DFT results

According to DFT-PBEsol, MgGdCo4 (space group F-43m) (remark: not the ground state) has a volume of 13.8 Å³/atom.

At the MEAM (force field) level, L11 CoPt (space group R-3m) shows a volume of 13.6 Å³/atom. Measurements on CoPt (P4/mmm) find a volume of 13.34 Å³/atom (diffraction).

At the DFT-PBEsol level, Ti$_3$Mo$_3$C$_2$N$_4$ (space group P$\bar{3}$m1, trigonal) shows a volume of 10.0 Å³/atom.

At the PBE+D3(BJ) level, VSSe (space group P$\bar{6}$m2, hexagonal) shows a volume of 17.7 Å³/atom.

At the DFT-PBE level, MnFeNi2 (space group Pmmm) (+2% biaxial strain in the (100) plane) shows a volume of 12.2 Å³/atom.

According to PBE+D3(BJ), GeSi$_2$O$_6$ (space group C2, monoclinic) ((001)-plane biaxial strain: +2%) has a volume of 13.1 Å³/atom.

At the DFT-PBE level, LuF3 (space group P-3m1) (-3.6% uniaxial strain along [0001]) (remark: doubtful) shows a volume of 13.4 Å³/atom.

According to DFT (LDA), SnReS$_4$ (space group P2/m, monoclinic) has a volume of 18.7 Å³/atom.

At the DFT (LDA) level, rock-salt calcium monoselenide (space group Fm$\bar{3}$m, cubic) (under uniaxial strain of +2.4% in the [111] direction) shows a volume of 24.5 Å³/atom.

According to DFT-r2SCAN, titanium trialuminide (space group Pmm2, orthorhombic) has a volume of 16.0 Å³/atom.

At the PET-OMat-S (machine-learned potential) level, β-FeB (space group Pnma) shows a volume of 8.0 Å³/atom. In experiments on it, the volume is 8.23 Å³/atom (300 K, diffraction).

At the PET-OMAD-S+D3(BJ) (machine-learned potential) level, BAl5N6 (space group R32) shows a volume of 9.3 Å³/atom.

According to PET-OMat-S (machine-learned potential), beta-molybdenum monoboride (space group Cmcm, orthorhombic) has a volume of 10.4 Å³/atom. In experiments on MoB (I41/amd), the volume is 10.23 Å³/atom (diffraction).

According to DFT-PBE, Hf$_3$N$_2$ (space group R3m, rhombohedral) ((10$\bar{1}$0)-plane biaxial strain: +1.6%) has a volume of 14.3 Å³/atom.

At the DFT-PBE level, ordered Cs$_{0.5}$K$_{0.5}$F (space group P4/mmm, tetragonal) shows a volume of 25.3 Å³/atom.

At the DFT (LDA) level, hexagonal boron nitride (under uniaxial strain of -1.6% in the [11$\bar{2}$0] direction) shows a volume of 8.6 Å³/atom. In the lab, unstrained BN (P63/mmc) shows a volume of 9.04 Å³/atom (diffraction).

According to DFT-PBE, LuCo$_9$Si$_4$ (space group I4/mcm, tetragonal) has a volume of 12.0 Å³/atom.

According to DFT-PBE, marcasite-type ruthenium diarsenide (space group Pnnm, orthorhombic) (at 16 GPa) has a volume of 15.7 Å³/atom. Experimentally, RuAs2 (Pnnm) at ambient pressure has a volume of 16.61 Å³/atom (diffraction).

According to PBE+D3(BJ), InGaPAs (space group R3m) has a volume of 24.5 Å³/atom.

According to PET-MAD-S 1.6+D3(BJ) (machine-learned potential), Cd$_3$Be$_3$SSe$_5$ (space group P3m1, trigonal) has a volume of 21.8 Å³/atom.

According to PET-MAD-S 1.6 (machine-learned potential), MgZn$_4$S$_4$Se (space group R3m, rhombohedral) has a volume of 20.8 Å³/atom.

According to DFT-r2SCAN, manganochromite (manganese(II) chromite) has a volume of 10.7 Å³/atom. As measured, it has a volume of 10.72 Å³/atom (diffraction).

At the DFT-PBEsol level, LiTaF$_3$ (space group P6$_3$/mmc, hexagonal) (under uniaxial strain of -0.8% in the [1$\bar{1}$00] direction) shows a volume of 17.1 Å³/atom.

At the DFT-r2SCAN level, dicesium telluride (space group P6$_3$/mmc, hexagonal) shows a volume of 48.9 Å³/atom.